HSE12s predicts that rhombohedral LaFeO₃ has a largest on-site spin moment of 4.297 μ_B. Measurements on LaFeO3 (Pnma) find an ordered moment of 4.65 μB (for Fe, 43 K, neutron powder diffraction).

PET-OMat-S (machine-learned potential) gives monoclinic ordered Ba₀.₂₅Sr₀.₇₅CuSb (C2/m, monoclinic) a minimum optical phonon frequency ω_min at the Γ point (imaginary modes negative) of 56.46 cm^-1.

PBEsol gives monoclinic ordered Zr₀.₅Ti₀.₅O₂ (C2, monoclinic) (ε_biax = -1.5% in the (001) plane) a calculated VBM–CBM gap of 2.51 eV. Experimentally, unstrained Zr0.5Ti0.5O2 (alloy, Pbcn) has a band gap of 3.65 eV (diffuse reflectance at room temperature).

r²SCAN gives rhombohedral Sr₂BiSbO₆ (R3̄, rhombohedral) a volume of 14.8 A^3/atom.

revTPSS predicts that trigonal SnPtS₂Se₂ (P3m1, trigonal) (remark: doubtful: it includes the strain energy of another functional's geometry) has a formation enthalpy of -0.37 eV/atom.

MACE-MPA-0 (machine-learned potential) gives RuRh2In (Fm-3m) (remark: doubtful: the cell is unstable against strain in DFT) a c11 of 140.6 GPa, a c12 of 233.2 GPa and a c44 of 99.71 GPa.

HSE06 predicts that rhombohedral Rh₂PtNiAl₄ (R3̄m, rhombohedral) has a formation enthalpy of -1.09 eV/atom.

HSE06 predicts that monoclinic ordered Al₀.₅Ga₀.₅VO₄ (Cm, monoclinic) has a calculated VBM–CBM gap of 3.76 eV.